Simulation summary

compound & symmetry & system & theory & remark & result & measured \\
\hline
CaVAs2O8 & C2/m, No. 12 & - & GGA-PBEsol & - & Debye temperature derived from elastic moduli 471.1 K & - \\
TiVO4 (0 0 1) & C2/m, No. 12 & slab thickness = 12.3 Å & GGA-PBEsol & - & E_surf 0.63 J m⁻² & - \\
Ga4NP2As & P-4m2, No. 115 & neutral gallium-on-arsenic antisite, 32-site supercell & HSE & - & calculated occupied-unoccupied gap 0.000 eV; max. atomic spin moment m_s 0.000 μB & - \\
Sc2ZnAl2 (1 0 0) & P4/mbm, No. 127 & slab thickness = 13.1 Å & HSE & doubtful: it includes the strain energy of another functional's geometry & E_surf 1.59 J m⁻² & - \\
HfSnS4 & C2/c, No. 15 & ultrathin sheet, 1L & WC & - & effective mass of electrons 0.47 m0 & - \\
CrPd4 & I4/m & - & mBEEF & not the ground state & electronic DOS in a window of about ±0.4 eV centered on the Fermi energy 1.076 states/eV per atom; degree of spin polarisation around E_F 51.68 %; max. atomic spin moment m_s 3.528 μB & - \\
BaMg2Au & R3m, No. 160 & gold-site cadmium, sublattice concentration 1/8 & r2SCAN+D3(BJ)-ATM & doubtful & energy of substitution 1.24 eV & - \\
Pd2Ni3 (10-11) & R-3m, No. 166 & slab thickness = 6.8 Å & GGA-PBEsol & - & magnetic moment 0.55 μB/atom & - \\
ZrTaW2C4 (0 1 0) & P2_1/m, No. 11 & slab thickness = 4.7 Å & r2SCAN+D3(BJ)+SOC & - & electronic DOS in a window of about ±0.2 eV centered on the Fermi energy 0.426 states/eV per atom & - \\
iridium monosilicide (1 0 0) & P2_1/c, No. 14 & slab thickness = 16.8 Å & r²SCAN & - & E_surf 1.76 J m⁻² & - \\
Ca2La3Ir2 & C2/m & (110) surface, 7.5 Å film & GGA-PBEsol & - & E_surf 0.91 J m⁻² & - \\
W2MoVSe8 & Pmm2, No. 25 & neutral selenium monovacancy (site 4 of 4), 24 atoms per supercell, pure elements as reference & rVV10 & - & energy of formation 2.33 eV & - \\
IrRh3 & Pmmm, No. 47 & - & r²SCAN & - & E_form -0.01 eV atom⁻¹ & - \\
europium & P6_3/mmc, No. 194 & - & GGA-PBEsol & - & cell volume per atom 38.1 Å3/atom & Eu (Im-3m): volume = 47.13 Å³/atom (5 K, diffraction) \\
FeAlGe & P4/nmm & (001) surface, 10.9 Å film & AM05 & - & work function 3.76 eV & - \\
HfZr2 & P6/mmm, No. 191 & neutral zirconium monovacancy, 36-site supercell & optB88-vdW & - & electronic DOS in a window of about ±0.4 eV centered on the Fermi energy 1.076 states/eV per atom & - \\
Hg6SeTe5 & P2, No. 3 & mercury-site indium (site 3 of 4), sublattice concentration 1/12 & r²SCAN & - & unit-cell edge length a 7.885 Å; lattice parameter b 4.587 Å; length of lattice vector c 10.43 Å; mean dopant-site bond length (CN = 2) 2.826 Å; lattice volume change on a per-atom basis -2.430 % & - \\
Zr2Pd3Te10 & P-1, No. 2 & neutral tellurium monovacancy (site 1 of 5), 30-site supercell & rVV10 & doubtful: the average over energy may be far from the value at the Fermi level itself, and can even change the other way & electronic DOS in a window of about ±0.4 eV centered on the Fermi energy 0.492 states/eV per atom & - \\
Ru2Rh3Pt4 (1 0 0) & C2/m, No. 12 & slab thickness = 21.8 Å & optB88-vdW & doubtful: it includes the strain energy of another functional's geometry & E_surf 2.96 J m⁻² & - \\
ScAsTe & P4/nmm & P substituting for As, 1 in 8 & GGA-PBEsol & - & energy of substitution 0.05 eV & - \\
Ge2N2O & Cm, No. 8 & germanium-site cadmium, sublattice concentration 1/12 & r2SCAN+D3(BJ)-ATM & - & total spin magnetic moment of the cell 2 μB; max. atomic spin moment m_s 0.673 μB & - \\
Lu2MoO6 (1 0 1) & I-42m, No. 121 & slab thickness = 7.7 Å & r²SCAN & - & E_surf 0.77 J m⁻² & - \\
4H-stannic sulfide & - & tin-site silicon, sublattice concentration 1/8 & ωB97X & - & calculated maximum gap around the Fermi energy 6.290 eV; calculated occupied-unoccupied gap 6.290 eV & undoped SnS2 (4-layer polytype, P63mc): band gap = 2.22 eV (optical absorption) \\
La3Pt2NiIn3 & P31m, No. 157 & neutral platinum monovacancy, 27-site supercell & SG4 & - & electronic DOS in a window of about ±0.4 eV centered on the Fermi energy 0.722 states/eV per atom & - \\